Compound & Symmetry & System & Method & Remark & Result & measured \\
\hline
cubic perovskite BaZrO3 & - & biaxially strained by +1.5% in the (001) plane & HSE06 & - & calculated smallest direct gap 4.758 eV & unstrained BaZrO3 (cubic perovskite, Pm-3m): smallest direct gap 4.86 eV (UV-visible transmittance) \\
zinc-blende GaAs & F-43m, cubic & +2% [111] uniaxial strain & MACE-MPA-0 (machine-learned potential) & - & energy relative to the unstrained cell 3.199 meV/atom; uniaxial stress, positive in tension 2.153 GPa & - \\
La2CuTiS6 & Fm-3m & - & r2SCAN & - & density of states within about 0.2 eV of the Fermi level 0.298 states/eV per atom & - \\
A-La2O3 & - & - & PW91 & - & volume 16.6 Å³/atom & La2O3 (Ia-3): volume 18.62 Å³/atom (diffraction) \\
Al1 In1 Se3 & R32, rhombohedral & - & MACE-MPA-0 (machine-learned potential) & without LO-TO splitting & highest zone-center phonon frequency 252 cm-1 & - \\
In1 N4 Sc1 Y2 & R-3m, rhombohedral & - & r2SCAN & doubtful: it includes the strain energy of another functional's geometry & formation energy -1.47 eV/atom & - \\
Bi1 Fe1 O3 & C2/m, monoclinic & - & PBE & not the ground state & calculated band gap 0.00 eV & - \\
O6 Sr2 Ti1 Zr1 & P4/mmm, tetragonal & P = 5 GPa & rigid-ion Morse (force field) & without LO-TO splitting & highest zone-center phonon frequency 1000 cm-1 & - \\
As2 In4 N1 P1 & Pm, monoclinic & +2.4% [010] uniaxial strain & PET-OMAD-S (machine-learned potential) & - & volume 24.1 Å³/atom & - \\
Cu4 Mn3 O8 V1 & C2/m, monoclinic & - & r2SCAN & - & largest spin moment on one atom 4.370 μB & - \\
Cs1 Mo2 O8 Sc1 & P-3m1, trigonal & - & PBE & - & formation energy -2.46 eV/atom & - \\
Cr1 Fe3 In2 O9 & Ama2, orthorhombic & - & PBE+U & - & formation energy -1.88 eV/atom & - \\
MgCd5Te6 & P3m1 & - & revPBE & - & calculated smallest direct gap 0.830 eV & - \\
Cr1 Ni5 Y2 & R3m, rhombohedral & - & PBE & - & lattice constant a 5.047 Å; lattice constant c 48.62 Å & - \\
TaWN2 & Pmm2 & - & PBEsol & - & volume 10.4 Å³/atom & - \\
Ag1 Au2 Cu1 Sn2 & Immm, orthorhombic & +2% (010) biaxial strain, out-of-plane dimension fixed & PBE & doubtful & energy relative to the unstrained cell 8.068 meV/atom & - \\
Ca1 O3 Sn1 & R3m, rhombohedral & - & LDA & - & calculated band gap 1.70 eV & Ca1 O3 Sn1 (Pnma): optical gap 4.44 eV (at an unstated temperature) \\
Al4 N1 P1 Sb2 & R3m, rhombohedral & P = 0.5 GPa & r2SCAN & - & volume 21.8 Å³/atom & - \\
B1 Ga1 N2 & R3m, rhombohedral & P = 20 GPa & HSE06@PBE & - & calculated band gap 4.10 eV & - \\
Cd1 Mg2 Pb1 & Pmm2, orthorhombic & biaxially strained by -3% in the (100) plane & PBE & - & longest distance from Cd to its first shell of neighbours 3.586 Å; strain normal to the (100) plane 6.366 % & - \\
theta-TaN & P-6m2, hexagonal & - & PBE & - & lattice constant a 2.952 Å; lattice constant c 2.900 Å; density 14.79 g/cm³; mean distance to the nearest neighbour 2.238 Å; shortest distance from Ta to its first shell of neighbours 2.238 Å; longest distance from Ta to its first shell of neighbours 2.238 Å & a = 2.938, c = 2.883 Å (diffraction); TaN (hexagonal, P-62m): density 14.1 g/cm³ (directly measured, not X-ray density) \\
Cd3Zn5S8 & P3m1 & - & PBE & - & mean electron effective mass 0.16 m_e & - \\
Pt1 Se2 & Pa-3, cubic & P = 3 GPa & PBE & - & density of states within about 0.4 eV of the Fermi level 0.608 states/eV per atom & - \\
ZrTi3O8 & C222 & +1% uniaxial strain along [001] & PBE & - & mean electron effective mass 0.69 m_e & - \\
Ga4 In1 N6 Sc1 & Cm, monoclinic & - & PBEsol & - & volume 12.4 Å³/atom & - \\
Ag1 Cu2 In1 & F-43m, cubic & P = 2 GPa & WC & - & volume 15.1 Å³/atom & - \\
Hf1 Ta1 Te4 & - & nanosheet, +3% in-plane biaxial strain & vdW-DF2 & - & density of states within about 0.2 eV of the Fermi level 0.564 states/eV per atom & - \\
CuMnS2 & R-3m & - & SevenNet-0 (machine-learned potential) & not the ground state & formation energy -0.32 eV/atom & - \\
ilmenite-type LiTaO3 & - & strained +5.4% in shear between [11-20] and [0001] & HSE06@PBE & - & calculated smallest direct gap 6.307 eV & unstrained LiTaO3 (R3c): smallest direct gap 4.9 eV (298 K) \\
orthorhombic perovskite MgTiO3 & - & - & PBEsol & - & formation energy -2.95 eV/atom & MgTiO3 (geikielite, rhombohedral, R-3): formation enthalpy -1573 kJ/mol (298 K) \\
MgZnO2 & P3m1 & +2% biaxial strain in the (10-10) plane, other dimensions held & rigid-ion Morse (force field) & - & energy relative to the unstrained cell 7.906 meV/atom; mean in-plane stress, positive in tension 5.115 GPa & - \\
Cu1 Na2 O2 & Immm, orthorhombic & - & PBE & - & net magnetic moment 0.19 μB/atom & - \\